Calculated properties

According to PBEsol, trigonal In$_2$GaN$_3$ (P3m1, trigonal) has a second-order elastic constant C$_{44}$ of 51.95 GPa, a polycrystalline Poisson's ratio ν (Hill average) of 0.316, a Vickers hardness predicted by an empirical model of 9.253 GPa, a v$_L$ (polycrystal) of 5.832 km/s, a polycrystalline transverse sound velocity of 3.026 km/s and a Debye temperature derived from elastic moduli of 417.2 K.
According to PET-OMat-S (machine-learned potential), monoclinic ordered Hf$_{0.5}$Ti$_{0.5}$O$_2$ (P2$_1$, monoclinic) ((001) in-plane biaxial strain of -0.8%) has an atomic volume of 10.7 A^3/atom.
According to HSE06@PBE, tetragonal ZnSnO$_2$ (P4mm, tetragonal) has a calculated bandgap of 2.19 eV.
At the rVV10 level, SnMgO2 (P4mm) shows a calculated direct gap E$_g$,dir of 1.978 eV.
According to PBE, trigonal ordered Si$_{0.5}$Ge$_{0.5}$ (P3m1, trigonal) (in the SiSn lattice) has a mean nearest-neighbour distance of 2.616 Å and a mean distance d$_{avg}$ of the 4 nearest atoms from the Ge site of 2.637 Å.
According to HSE06@PBE, orthorhombic zinc silicon nitride ((010) in-plane biaxial strain of +2%) has a calculated bandgap of 4.44 eV.
According to GFN1-xTB (tight binding), a sheet of WS2 (+3% biaxial strain in its plane) (remark: without LO-TO splitting) has a highest-frequency Γ mode without LO–TO splitting of 429 cm⁻¹.
According to SevenNet-0 (machine-learned potential), Al2O3 (R-3) (-4.5% biaxial strain in the (0001) plane) has an atomic volume of 8.5 A^3/atom. Experiment gives unstrained Al2O3 (R-3c) a volume of 8.47 Å³/atom (diffraction).